PBE+D3(BJ) run on NbWMo2S8 in Pmm2, I substituting for S (site 4 of 4), 1 in 16 finished: lattice constant a = 3.204 Å, lattice constant b = 12.25 Å, lattice constant c = 5.551 Å, mean distance from the doped site to its 3 nearest neighbours = 2.745 Å, change in volume per atom = 3.371 %
HSE06@PBE run on Si2N2O, (010)-oriented film, about 8 Å thick, with phosphorus in place of the outermost nitrogen finished: ionization energy = 5.94 eV
DFT (PBEsol) run on hcp Ni in No. 194, (0001) facet, 8.0 Å thick finished: magnetic moment = 0.67 μB per atom
PBE+rVV10L run on SiC in No. 194, (10-10) facet, 9.9 Å thick (remark: doubtful: it includes the strain energy of another functional's geometry) finished: surface energy = 3.38 J/m²; vs expt.: SiC (hexagonal, P63mc): mean surface energy 3 J/m²
DFT-LDA run on wurtzite GaP, (10-10) facet, 13.2 Å thick finished: surface energy = 0.86 J/m²; vs expt.: GaP (zinc-blende, F-43m): surface energy 1.9 J/m² ((110) face)
r2SCAN meta-GGA run on Ga3PAsSb in No. 44, (100) facet, 10.1 Å thick finished: electron affinity = 4.17 eV
PET-OMAD-S (machine-learned potential) run on B2PN in No. 115 finished: volume = 8.6 Å³ per atom
PBE+D3(BJ) run on In3Se2S in Cm, sheet, 1 layer finished: ionization energy = 6.08 eV
DFT-LDA run on D019 SnTi3, (0001) facet, 4.7 Å thick finished: density of states within about 0.2 eV of the Fermi level = 1.952 states/eV per atom
DFT (PBEsol) run on AgCuRu2 in No. 10 finished: volume = 13.7 Å³ per atom
DFT (PBE) run on V2CaO6 in No. 12, (110) facet, 10.4 Å thick finished: mean distance to the nearest neighbour = 1.767 Å, distance between the film's outermost nuclei = 9.412 Å, shortest distance between two atoms = 1.638 Å
DFT (PBE) run on orthorhombic OsB2 in Pmmn, Mn substituting for Os, 1 in 8 (remark: doubtful: it includes the strain energy of another functional's geometry) finished: substitution energy = -0.67 eV
rev-vdW-DF2 run on MoSeTe in No. 187, neutral vacant Te site, 24-atom simulation cell, with respect to the elemental phases finished: formation energy = 2.30 eV
DFT (PBEsol) run on AuNiMn2Sb2 in No. 160, (11-20) facet, 4.3 Å thick finished: mean distance to the nearest neighbour = 2.458 Å, distance between the film's outermost nuclei = 2.521 Å, shortest distance between two atoms = 2.351 Å
r2SCAN meta-GGA run on YCeNa2Se4 in No. 12 finished: magnetic moment = 0.12 μB per atom
SevenNet-l3i5+D3(BJ) (machine-learned potential) run on ferroelectric TaLiO3 finished: volume = 10.6 Å³ per atom; vs expt.: volume 10.57 Å³/atom (293 K, diffraction)
DFT (PBE) run on CaNi2As2 in I4/mmm, (100) surface, 8.2 Å film finished: work function = 4.09 eV
DFT (PBE) run on SnSi3 in No. 156, (11-20) facet, 4.0 Å film with H-terminated surfaces finished: ionization energy = 5.44 eV
r2SCAN+D3(BJ) run on ZrHfSe4 in No. 12 finished: mean spacing of the layers = 6.182 Å
DFT (PBEsol) run on face-centered tetragonal In finished: density of states within about 0.2 eV of the Fermi level = 0.466 states/eV per atom, mean Fermi velocity = 15.04 10⁵ m/s
MACE-MPA-0 (machine-learned potential) run on SnSi9 in No. 8, neutral vacant Si site (site 7 of 9), supercell size: 30 atoms, chemical potential limit: Si-rich (remark: doubtful: a label or description may not fit the structure that was computed) finished: formation energy = 2.58 eV
r2SCAN meta-GGA run on Ga2NAs in No. 160, (11-20) facet, 7.3 Å thick finished: ionization energy = 5.15 eV
DFT (PBE) run on GaTe, neutral Te-on-Ga antisite (site 2 of 3) in a sheet, 36-atom cell (remark: doubtful) finished: ionization energy = 4.57 eV
r2SCAN+rVV10 run on K2O6BrCl in No. 160, Se-for-Cl substitution, 1 of 4 replaced finished: net spin moment of the cell = 1 μB, largest spin moment on one atom = 0.168 μB